Calculated properties

formula	space group	system	functional	remark	calculated energy gap [eV]	experimental value
Ge3Ga3Sb3SeS2	P31m	+1% uniaxial strain along [11-20]	rVV10	-	0.24	-
RuP4	C2221	-	HSE06 hybrid DFT	-	1.53	RuP4 (r, CdP4 type, P21/c): band gap 0.38 eV (powder, 300 to 500 K, thermal gap, twice the resistivity activation energy, resistivity vs temperature)
Ga3Y	No. 221	-	GGA-PBEsol	-	0.00	-
ZnBaOS	No. 186	-	PBEsol+U	-	2.42	ZnBaOS (orthorhombic): band gap 3.9 eV
SnCuYSe2S	No. 9	-1.2% biaxial strain in the (100) plane	HSE06 hybrid DFT	-	2.01	-
Hf3S5Se	No. 8	-	HSE06+D3(BJ)	-	1.42	Hf3S5Se (alloy, P-3m1): band gap 1.73 eV (300 K, optical absorption edge)
In4Ag2Ni	No. 166	-	HSE06 hybrid DFT	-	0.00	-
BiSn2Be2Sb3	No. 5	-	SCAN	doubtful: the gap is so narrow that the bands may be crossed or inverted	0.05	-